| Formula | Symmetry | Case | measured | Theory | Remark | Atomic volume [Å³/atom] |
|---|---|---|---|---|---|---|
| Mn3RuSn4 | R3 | at 4 GPa | - | SevenNet-0 (machine-learned potential) | doubtful: it relaxed to a cell whose proportions differ from the given one's by over 8% | 17 |
| Nb1 O4 Sb1 | Cmmm, No. 65 | - | Nb1 O4 Sb1 (Pna21): volume 13.47 Å³/atom (diffraction) | SevenNet-l3i5 (machine-learned potential) | - | 14 |
| TlScS2 | P63/mmc | +1% biaxial strain in the (0001) plane | - | PET-OMAD-S (machine-learned potential) | - | 22 |
| Ge5SiN8 | F-43m | -3% biaxial strain in the (001) plane | - | PET-OMat-S (machine-learned potential) | - | 10 |
| As1 H1 Te3 | R-3, No. 148 | - | - | vdW-DF-cx | - | 24 |
| Cr1 Na1 O2 | C2/m, No. 12 | - | - | PBE | - | 10 |
| Al1 Ga1 O3 | R32, No. 155 | R32-type order, 88% pairs of dissimilar atoms | - | PBEsol | - | 9 |
| Nb1 O4 V1 | I-4m2, No. 119 | - | - | PBE | - | 12 |